DFT results

trigonal In4PAsSb2 (No. 156), -0.75% equibiaxial strain in (0001); PBE; strain energy Es: 1.054 meV/atom; half-trace of the in-plane stress tensor (compression negative): -0.706 GPa
trigonal SnSi5C6 (No. 156), pressure: 4.5 GPa; PBE; directionally averaged hole effective mass (harmonic mean): 0.574 m0
marcasite-type FeSe2, ε_[010] = +1.2%, uniaxial; PBE (remark: doubtful: the k-points may have missed a band edge, or a crossing of bands); theoretical E_gap: 0.36 eV [experimental value: unstrained FeSe2 (orthorhombic, Pnnm): band gap = 1.0 eV]
cubic perovskite KMnF3 (Pm-3m); WC; theoretical E_gap: 2.32 eV
zinc-blende SnGe; SevenNet-0 (machine-learned potential); G_Hill: 11.67 GPa; Hill-averaged Young's modulus: 31.98 GPa; elastic constant C11: 56.50 GPa; elastic constant C12: 33.53 GPa; elastic constant C44: 11.79 GPa
monoclinic CuLaS2 (No. 14), ε_[010] = +1%, uniaxial; PBEsol; lattice parameter a: 6.472 Å; b-axis lattice constant: 7.307 Å; unit-cell parameter c: 6.818 Å; theoretical density: 5.543 g/cc; average distance from each atom to its closest neighbor: 2.449 Å; smallest first-neighbour distance of lanthanum: 2.850 Å [experimental value: CuLaS2 (P21/c): a = 6.619, b = 7.31, c = 6.926 Å (diffraction, on the paper's own axes); unstrained CuLaS2 (monoclinic, P21/c): density = 5.3 g/cm³ (single crystal, X-ray density)]
B2 CoBe; PW91 (remark: doubtful); spin polarization ratio near the Fermi energy: -44.34 %
CdZn4Se5 (I-4m2); Stillinger-Weber (force field); average volume per atom: 23.7 A^3/atom
t-HfO2; optB88-vdW; average volume per atom: 11.3 A^3/atom [experimental value: HfO2 (P21/c): volume = 11.53 Å³/atom (diffraction)]
In2SeS (P-6m2); PBE+D3(BJ); G_Hill: 15.60 GPa; Hill-averaged Young's modulus: 39.64 GPa; elastic constant C11: 68.49 GPa; elastic constant C12: 23.82 GPa; elastic constant C13: 13.85 GPa
PbFCl-type BaFBr; r2SCAN; electron band mass: 0.50 m0
Ba2H3NO6 (P-62m); PBEsol; electron band mass: 3.35 m0
1T-SnSe2 (P-3m1), +2% biaxial strain in the (0001) plane; MACE-MPA-0+D3(BJ) (machine-learned potential); strain energy Es: 7.052 meV/atom; half-trace of the in-plane stress tensor (compression negative): 2.111 GPa
PtPdNi2Ge4 (Pm), -0.75% uniaxial strain along [010]; PBEsol; theoretical E_gap: 0.00 eV
B3 AlP, ε_[110] = -0.8%, uniaxial; PBEsol+D3; strain energy Es: 0.501 meV/atom; uniaxial normal stress (compression negative): -0.986 GPa
tetragonal InAlN2 (No. 123), pressure: 3 GPa; MS2; theoretical minimum vertical band gap: 2.777 eV [experimental value: Al0.5In0.5N (alloy, wurtzite, P63mc): optical gap = 2.56 eV (film, sputtered on sapphire, degenerate n-type 10^20-10^21 cm-3, Burstein-Moss shifted)]
YAP (AlYO3); mBJ; theoretical minimum vertical band gap: 6.853 eV
dyscrasite (Ag3Sb) (No. 25), ε_[100] = +0.8%, uniaxial; r2SCAN; lattice parameter a: 3.215 Å; b-axis lattice constant: 4.696 Å; unit-cell parameter c: 5.224 Å; theoretical density: 9.378 g/cc; average distance from each atom to its closest neighbor: 2.919 Å; smallest first-neighbour distance of antimony: 2.958 Å [experimental value: Ag3Sb (Pmm2): a = 2.979, b = 4.813, c = 5.215 Å (diffraction, on the paper's own axes); unstrained Ag3Sb (dyscrasite, Pmm2): density = 9.74 g/cm³]
rhombohedral Al2PSb (No. 160), [1-100]–[11-20] shear strain: +2.4%; HSE06@PBE; theoretical minimum vertical band gap: 0.854 eV
tetragonal RbCs (No. 123), -2.4% equibiaxial strain in (001); PBE; near-Fermi-level density of states (DOS, window half-width ≈ 0.2 eV): 1.008 states/eV per atom; mean Fermi speed: 4.752 10⁵ m/s
monoclinic I2O5 (No. 14), +3% (010) biaxial strain, out-of-plane dimension fixed; r2SCAN; average distance from each atom to its closest neighbor: 1.813 Å; smallest first-neighbour distance of oxygen: 1.773 Å; first-shell O bond distance (max.): 1.971 Å
orthorhombic Au2Ag (No. 71), -1.5% equibiaxial strain in (001); PET-OMat-S (machine-learned potential); strain energy Es: 3.042 meV/atom; half-trace of the in-plane stress tensor (compression negative): -1.769 GPa
CSi3 (P-4m2); GFN1-xTB (tight binding); elastic constant C44: 89.36 GPa
rock-salt ZrN, ε_[001] = +1%, uniaxial; PW91; average volume per atom: 12.3 A^3/atom [experimental value: unstrained ZrN (Fm-3m): volume = 11.99 Å³/atom (diffraction)]
zinc-blende CuO; PBEsol; near-Fermi-level density of states (DOS, window half-width ≈ 0.2 eV): 1.155 states/eV per atom; mean Fermi speed: 2.812 10⁵ m/s; G_Hill: 16.94 GPa; Hill-averaged Young's modulus: 49.07 GPa; relative energy vs. the P42/mmc polymorph: 162.4 meV/atom [experimental value: CuO (C2/c): shear modulus = 47 GPa (polycrystal, measured elastic data extrapolated to full density), Young's modulus = 125 GPa (polycrystal, measured elastic data extrapolated to full density)]
Al3PAs2 (Imm2); PBE; lattice parameter a: 3.998 Å; b-axis lattice constant: 11.99 Å; unit-cell parameter c: 5.654 Å; theoretical density: 3.206 g/cc; average distance from each atom to its closest neighbor: 2.419 Å
AlPO4 (I-4); LDA; electron band mass: 0.57 m0
rhombohedral TiHfNi2O6 (No. 146); LDA+U; magnetization M: 0.40 μ_B/atom
orthorhombic W2TeO9 (No. 65), ε_[001] = -1.2%, uniaxial; PBEsol; strain energy Es: 4.204 meV/atom; uniaxial normal stress (compression negative): -7.283 GPa
ZrPtGe (F-43m); PBE; average volume per atom: 20.0 A^3/atom [experimental value: ZrPtGe (Pnma): volume = 16.91 Å³/atom (295 K, diffraction)]
monoclinic Co4ZrSrGe4 (No. 12), +2.25% (010) biaxial strain, out-of-plane dimension fixed; SevenNet-l3i5 (machine-learned potential); strain energy Es: 13.09 meV/atom; half-trace of the in-plane stress tensor (compression negative): 5.540 GPa
cubic BiTl3Cl6 (No. 225); r2SCAN; theoretical density: 4.773 g/cc; average distance from each atom to its closest neighbor: 2.976 Å; lattice parameter a: 11.29 Å; avg. 1NN shell distance (Tl site): 3.788 Å